Benchmark for Th2Pd (I4/mcm)

Superconducting temperature. Calculations give 2 K with PBEsol + spin-orbit coupling, 2.2 K with PBEsol + spin-orbit coupling, by McMillan's formula, 1.8 K with r2SCAN, 2 K with r2SCAN, by McMillan's formula, 2.3 K with PBEsol + spin-orbit coupling, by Allen and Dynes formula and 2.1 K with r2SCAN, by Allen and Dynes formula. Measurements give 0.85 K (C16).

Volume. Calculations give 26.76 Å³/atom with PET-OMat-S (machine-learned potential), 26.22 Å³/atom with rev-vdW-DF2, 26.75 Å³/atom with PBE, 26.52 Å³/atom with MACE-MPA-0 (machine-learned potential), 25.48 Å³/atom with PBEsol, 26.19 Å³/atom with r2SCAN+rVV10 and 26.62 Å³/atom with r2SCAN. Experiment gives 26.55 Å³/atom (diffraction) and 26.48 Å³/atom (diffraction).

Band gap. Calculations give 0.00 eV with PBE, 0.00 eV with rev-vdW-DF2, 0.00 eV with optB86b-vdW, 0.00 eV with LDA, 0.00 eV with r2SCAN, 0.00 eV with r2SCAN+rVV10, 0.00 eV with r2SCAN+SOC and 0.00 eV with PBEsol. Measurements give 0 eV (C16, a metal, no gap).

Lattice constant a. Calculations give 7.328 Å with r2SCAN. Measurements give 7.313 Å (diffraction) and 7.33 Å.

Lattice constant c. Calculations give 5.951 Å with r2SCAN. Experiment gives 5.93 Å and 5.942 Å (diffraction).